DFT results

Within DFT-HSE06, Zr4GeC2Se in P-6m2, no. 187 is found to have a volume of 16.3 Å³/atom.

Within PET-OMAD-S (machine-learned potential), ordered Rb1.5K0.5ZnPb in Pm, no. 6 (under biaxial strain of -1.5% in the (001) plane) is found to have a volume of 38.4 Å³/atom.

Within GFN1-xTB (tight binding), In2Ga3P4As in R3m is found to have a volume of 23.9 Å³/atom.

Within DFT-HSE06, WZr4C4 in I4/m, no. 87 is found to have a volume of 13.5 Å³/atom.

AgNi4Ca2P3 in P-4m2, no. 115 was studied in PET-OMat-S (machine-learned potential), where its volume equals 15.3 Å³/atom.

Within DFT (LDA), Cd3HgTe4 in Pm-3m is found to have a volume of 26.3 Å³/atom.

In the lab, LiHS (Pmc21) shows a volume of 15.81 Å³/atom (diffraction). lithium bisulfide in Pmc21, no. 26 was studied in WC, where its volume equals 15.3 Å³/atom.

IrHfSr2O6 in C2/m, no. 12 (under an applied pressure of 10 GPa) was studied in vdW-DF2, where its volume equals 13.1 Å³/atom.

Within WC, PdAu2In in P3m1 (-1.5% uniaxial strain along [11-20]) is found to have a volume of 17.8 Å³/atom.

Within HSEsol, Ni4HfMg in F-43m, no. 216 is found to have a volume of 12.6 Å³/atom.

Measurements on unstrained NiAl (Pm-3m) find a volume of 11.96 Å³/atom (diffraction). Within DFT-r2SCAN, NiAl in C2/m, no. 12 (under biaxial strain of +1.5% in the (001) plane) is found to have a volume of 12.9 Å³/atom.

Within DFT-r2SCAN, TaNb2TiSi4 in Pmm2, no. 25 (remark: doubtful: it relaxed to a cell whose proportions differ from the given one's by over 8%) is found to have a volume of 15.5 Å³/atom.

Experiment gives NiNb2O6 (Pbcn) a volume of 11.09 Å³/atom (diffraction). nickel(II) niobate in Cmmm, no. 65 was studied in DFT-r2SCAN (remark: not the ground state), where its volume equals 11.3 Å³/atom.

AlZn3Pt4 in I4/mmm, no. 139 was studied in optB86b-vdW, where its volume equals 14.4 Å³/atom.

Within r2SCAN+SOC, Au3Ta in Fm-3m, no. 225 is found to have a volume of 17.2 Å³/atom.

Within WC, NaLi2WF6 in R-3 (remark: doubtful: a missing or small moment may come from starting with too little spin, or none) is found to have a volume of 12.2 Å³/atom.

FeTa6Sb2 in P-62m, no. 189 was studied in HISS, where its volume equals 17.6 Å³/atom.

Cu2MgSiS2TeSe in Cc, no. 9 was studied in DFT-PBEsol, where its volume equals 21.4 Å³/atom.

When unstrained In2Ag (I4/mcm) is measured, the volume is 22.17 Å³/atom (diffraction). φ-In2Ag in I4/mcm, no. 140 ([001] axis strained uniaxially by -0.75%) was studied in DFT-HSE06, where its volume equals 22.6 Å³/atom.

Within DFT-PBEsol, Cr2Ta5 in R-3m, no. 166 (under biaxial strain of +1.5% in the (0001) plane) is found to have a volume of 16.1 Å³/atom.

When C10H10Cl4N2Pt (C2/m) at ambient pressure is measured, the volume is 11.74 Å³/atom (173 K, diffraction). C10H10Cl4N2Pt in C2/m (at 6 GPa) was studied in r2SCAN+rVV10, where its volume equals 9.6 Å³/atom.

TiMgNa2S4 in I-42m, no. 121 was studied in DFT-HSE06, where its volume equals 21.1 Å³/atom.

Within DFT-PBEsol, ZnIr2Ti2 in P4/mbm, no. 127 is found to have a volume of 15.4 Å³/atom.

Within PBEsol+D3(BJ)-ATM, Ga4Au2Sc3 in C2/m, no. 12 is found to have a volume of 17.1 Å³/atom.

Within DFT-HSE06, InPdMg5 in P4/mmm, no. 123 is found to have a volume of 21.3 Å³/atom.

Within DFT-r2SCAN, ordered Cd0.5Zn0.5Te0.25S0.75 in Cm, no. 8 is found to have a volume of 24.5 Å³/atom.

Measurements on unstrained CsPbCl3 (Pm-3m) find a volume of 35.22 Å³/atom (diffraction). Within CHGNet 0.3.0 (machine-learned potential), cubic caesium lead chloride (under biaxial strain of -0.5% in the (001) plane) is found to have a volume of 37.6 Å³/atom.

Within DFT-r2SCAN, HfCu4Zn in F-43m (-1% uniaxial strain along [110]) is found to have a volume of 13.3 Å³/atom.

CuPt4NiCo4 in Cm, no. 8 was studied in EAM (force field), where its volume equals 12.4 Å³/atom.

AuSrAs in P-6m2, no. 187 was studied in PET-OMAD-S (machine-learned potential), where its volume equals 24.3 Å³/atom.

Experimentally, Sb2MoO6 (P-1) has a volume of 14.05 Å³/atom (diffraction). Within PET-OMat-S (machine-learned potential), Sb2MoO6 in Aea2 is found to have a volume of 15.1 Å³/atom.

ordered CdS0.5Se0.5 in Pmmn, no. 59 was studied in MACE-MPA-0 (machine-learned potential), where its volume equals 22.3 Å³/atom.